crystal & space group & system & experimental value & method & result \\
\hline
HfPtS$_2$Se$_2$ & P2/m & - & - & rVV10 & cell parameter a 6.000 Å; b-axis length 3.726 Å; cell length c 6.167 Å; crystallographic density D$_x$ 7.201 g/cm³; average nearest-neighbor distance ⟨d$_{NN}$⟩ 2.528 Å; angle between the a and c axes of the conventional cell 94.88 degrees \\
Ge$_3$N$_4$ & P31c & -1.5% uniaxial strain along [1-100] & unstrained Ge3N4 (α, P31c): a = 8.202, c = 5.941 Å, density = 5.25 g/cm³ & PBEsol & cell parameter a 8.143 Å; cell length c 5.966 Å; crystallographic density D$_x$ 5.258 g/cm³; average nearest-neighbor distance ⟨d$_{NN}$⟩ 1.831 Å; shortest N–neighbor distance in the first coordination shell 1.822 Å; longest N–neighbour distance in the first coordination sphere 1.850 Å \\
PdAgCuIn & P3m1 & - & - & PBE & cell parameter a 3.026 Å; cell length c 8.627 Å; crystallographic density D$_x$ 9.530 g/cm³; average nearest-neighbor distance ⟨d$_{NN}$⟩ 2.735 Å \\
ordered Ta$_{0.5}$Nb$_{0.5}$S$_2$ & P$\bar{6}$m2 & +1.6% biaxial strain in the (0001) plane & - & rVV10 & cell parameter a 3.421 Å; cell length c 11.98 Å; crystallographic density D$_x$ 5.497 g/cm³; average nearest-neighbor distance ⟨d$_{NN}$⟩ 2.516 Å; shortest Ta–neighbor distance in the first coordination shell 2.515 Å; longest Ta–neighbour distance in the first coordination sphere 2.515 Å \\
CsPbFBr2 & P4/mmm & -1.5% uniaxial strain along [110] & - & LDA & cell parameter a 5.894 Å; cell length c 4.639 Å; crystallographic density D$_x$ 5.348 g/cm³; average nearest-neighbor distance ⟨d$_{NN}$⟩ 2.857 Å; shortest Br–neighbor distance in the first coordination shell 2.947 Å; longest Br–neighbour distance in the first coordination sphere 2.947 Å \\
Ag-In-Cu-Sn compound AgInCuSn & Pm & +1.2% biaxial strain in the (001) plane & - & PBEsol & cell parameter a 5.506 Å; b-axis length 4.246 Å; cell length c 6.578 Å; crystallographic density D$_x$ 8.747 g/cm³; average nearest-neighbor distance ⟨d$_{NN}$⟩ 2.708 Å; shortest In–neighbor distance in the first coordination shell 2.682 Å \\
hafnium titanium aluminum carbide Hf$_3$TiAl$_2$C$_2$ & P$\bar{3}$m1 & -0.75% biaxial strain in the (0001) plane & - & r2SCAN & cell parameter a 3.191 Å; cell length c 28.46 Å; crystallographic density D$_x$ 8.750 g/cm³; average nearest-neighbor distance ⟨d$_{NN}$⟩ 2.391 Å; shortest Ti–neighbor distance in the first coordination shell 2.146 Å; longest Ti–neighbour distance in the first coordination sphere 2.146 Å \\
Nb-Mo-Ru compound NbMoRu$_2$ & P4/mmm & - & - & PBEsol & cell parameter a 2.843 Å; cell length c 7.379 Å; crystallographic density D$_x$ 10.88 g/cm³; average nearest-neighbor distance ⟨d$_{NN}$⟩ 2.698 Å; shortest Ru–neighbor distance in the first coordination shell 2.666 Å; longest Ru–neighbour distance in the first coordination sphere 2.843 Å \\
Gd-Ni-Zn compound GdNi$_9$Zn$_2$ & R$\bar{3}$m & - & - & PBE+U & cell parameter a 4.815 Å; cell length c 23.22 Å \\
ordered Al$_{0.75}$In$_{0.25}$P & P$\bar{4}$3m & - & - & PBEsol & cell parameter a 5.569 Å; crystallographic density D$_x$ 3.073 g/cm³; average nearest-neighbor distance ⟨d$_{NN}$⟩ 2.396 Å; shortest Al–neighbor distance in the first coordination shell 2.380 Å; longest Al–neighbour distance in the first coordination sphere 2.380 Å \\
Y-Cd compound YCd$_3$ & Fm$\bar{3}$m & at 3 GPa & YCd3 (Fm-3m) at ambient pressure: a = 7.412 Å (diffraction) & r2SCAN & cell parameter a 7.034 Å; crystallographic density D$_x$ 8.134 g/cm³; average nearest-neighbor distance ⟨d$_{NN}$⟩ 3.046 Å; shortest Y–neighbor distance in the first coordination shell 3.046 Å; longest Y–neighbour distance in the first coordination sphere 3.046 Å; relative volume change -4.016 % \\
indium sodium selenide InNa$_3$Se$_2$ & Pmmm & - & - & r2SCAN & cell parameter a 4.130 Å; cell length c 8.430 Å; longest Se–neighbour distance in the first coordination sphere 3.003 Å \\
cristobalite-type AlPO$_4$ & I$\bar{4}$ & - & AlPO4 (phase not stated): density = 2.56 g/cm³ (specific gravity) & PBE & cell parameter a 5.095 Å; cell length c 7.457 Å; crystallographic density D$_x$ 2.092 g/cm³; average nearest-neighbor distance ⟨d$_{NN}$⟩ 1.573 Å; min. NN distance for Al 1.751 Å \\
Eu-Co-Al compound EuCo$_3$Al$_2$ & P6/mmm & - & - & PBE+U & cell parameter a 9.137 Å; cell length c 3.879 Å \\
TiSeTe & P-6m2 & -1.5% biaxial strain in the (0001) plane & unstrained TiSeTe (CdI2 type, P-3m1): density = 5.79 g/cm³ (X-ray diffraction) & rev-vdW-DF2 & cell parameter a 3.528 Å; cell length c 13.35 Å; crystallographic density D$_x$ 5.870 g/cm³; average nearest-neighbor distance ⟨d$_{NN}$⟩ 2.676 Å; shortest Ti–neighbor distance in the first coordination shell 2.590 Å; longest Ti–neighbour distance in the first coordination sphere 2.763 Å \\
Na$_4$MnSiF$_{12}$ & R$\bar{3}$m & - & - & PBEsol & cell parameter a 5.368 Å; cell length c 26.31 Å; crystallographic density D$_x$ 3.058 g/cm³; average nearest-neighbor distance ⟨d$_{NN}$⟩ 1.962 Å \\
Hf-Zr-Ni-Sn compound HfZrNi$_2$Sn$_2$ & R3m & - & - & PBE & cell parameter a 4.336 Å; cell length c 21.25 Å; crystallographic density D$_x$ 8.993 g/cm³; average nearest-neighbor distance ⟨d$_{NN}$⟩ 2.646 Å; shortest Sn–neighbor distance in the first coordination shell 2.637 Å; longest Sn–neighbour distance in the first coordination sphere 2.675 Å \\
TaNbCN & Pmm2 & - & - & PBEsol & cell parameter a 2.979 Å; b-axis length 5.702 Å; cell length c 5.159 Å; crystallographic density D$_x$ 11.37 g/cm³; average nearest-neighbor distance ⟨d$_{NN}$⟩ 2.225 Å \\
ordered Sn$_{0.25}$Ge$_{0.125}$Si$_{0.625}$ & Pm & +4.5% biaxial strain in the (100) plane & - & r2SCAN & cell parameter a 6.951 Å; b-axis length 4.245 Å; cell length c 7.383 Å; crystallographic density D$_x$ 3.671 g/cm³; average nearest-neighbor distance ⟨d$_{NN}$⟩ 2.471 Å; shortest Si–neighbor distance in the first coordination shell 2.390 Å \\
barium strontium lead sulfide Ba$_3$Sr$_3$Pb$_2$S$_2$ & P$\bar{4}$m2 & - & - & PBE & cell parameter a 5.899 Å; cell length c 11.75 Å; crystallographic density D$_x$ 4.685 g/cm³; average nearest-neighbor distance ⟨d$_{NN}$⟩ 3.161 Å \\
ordered Ga$_{0.5}$Al$_{0.5}$P & P$\bar{4}$m2 & - & - & PBE & cell parameter a 3.895 Å; cell length c 5.500 Å; crystallographic density D$_x$ 3.157 g/cm³; average nearest-neighbor distance ⟨d$_{NN}$⟩ 2.382 Å; shortest P–neighbor distance in the first coordination shell 2.380 Å; longest P–neighbour distance in the first coordination sphere 2.388 Å \\
Chevrel-phase Mo$_6$PbS$_8$ & - & +2.4% biaxial strain in the (0001) plane & unstrained Mo6PbS8 (Chevrel, R-3): density = 6.18 g/cm³; unstrained Mo6PbS8 (rhombohedral, R-3): a = 9.2, c = 11.43 Å (hexagonal axes) & PBEsol & cell parameter a 9.299 Å; cell length c 11.32 Å; crystallographic density D$_x$ 6.109 g/cm³; average nearest-neighbor distance ⟨d$_{NN}$⟩ 2.424 Å; shortest Mo–neighbor distance in the first coordination shell 2.374 Å; longest Mo–neighbour distance in the first coordination sphere 2.726 Å \\
ZrTa3Nb4N8 & P3m1 & at 6 GPa & - & r2SCAN & cell parameter a 2.967 Å; cell length c 22.27 Å; crystallographic density D$_x$ 10.93 g/cm³; average nearest-neighbor distance ⟨d$_{NN}$⟩ 2.195 Å; shortest Nb–neighbor distance in the first coordination shell 2.165 Å; longest Nb–neighbour distance in the first coordination sphere 2.218 Å \\
calcium lead zirconium oxide CaPbZr$_2$O$_6$ & Pmm2 & - & - & r2SCAN & cell parameter a 4.068 Å; b-axis length 8.186 Å; cell length c 4.322 Å; crystallographic density D$_x$ 6.065 g/cm³; average nearest-neighbor distance ⟨d$_{NN}$⟩ 2.109 Å \\